{"formula": "GaAlN₂", "sg": "P3m1", "xc": "HSE06@PBE", "computed band gap [eV]": 4.2}
{"formula": "SiC", "sg": "P3m1", "case": "+1.5% biaxial strain in the (0001) plane, other dimensions held", "measured": "unstrained SiC (4H, P63mc): band gap = 3.26 eV (below 5 K)", "xc": "PBE0@PBE", "computed band gap [eV]": 2.2}
{"formula": "perovskite KZnF₃", "xc": "HSE06@PBE", "computed band gap [eV]": 6.3}
{"formula": "padmaite (PdBiSe)", "measured": "band gap = 0 eV (a metal, no gap)", "xc": "DFT (PBEsol)", "computed band gap [eV]": 0.0}
{"formula": "wulfenite (PbMoO4)", "sg": "I41/a", "xc": "HSE06@PBE", "computed band gap [eV]": 3.8}
{"formula": "cubic BaSnO₃", "sg": "Pm3̄m", "case": "under 20 GPa", "measured": "BaSnO3 (perovskite, Pm-3m) at ambient pressure: band gap = 3.1 eV", "xc": "HSE06@PBE", "computed band gap [eV]": 4.1}
{"formula": "KLaS₂", "sg": "R3̄m", "measured": "KLaS2 (R-3m): band gap = 3.82 eV (doped, band edge in photoluminescence excitation)", "xc": "DFT (PBEsol)", "computed band gap [eV]": 2.5}
{"formula": "CaF2-type NiSi₂", "case": "under 6 GPa", "xc": "DFT (r2SCAN)", "computed band gap [eV]": 0.0}
{"formula": "NaSnAs", "sg": "P6₃mc", "measured": "band gap = 0.65 eV (powder, diffuse reflectance)", "xc": "GW (G0W0@PBE)", "computed band gap [eV]": 0.6}
{"formula": "LiMgRhSn", "sg": "F4̄3m", "xc": "LDA (VWN)", "computed band gap [eV]": 0.0}
{"formula": "Ge₃Si", "sg": "P4̄m2", "xc": "DFT (PBEsol)", "computed band gap [eV]": 0.2}
{"formula": "wurtzite SiGe", "case": "-0.8% isotropic strain within the (0001) plane", "measured": "Si0.5Ge0.5 (alloy, amorphous): optical gap = 1.43 eV (film, hydrogenated a-Si,Ge:H, about 50 at.% Ge, magnetron sputtered, Tauc plot)", "xc": "DFT (r2SCAN)", "computed band gap [eV]": 0.7}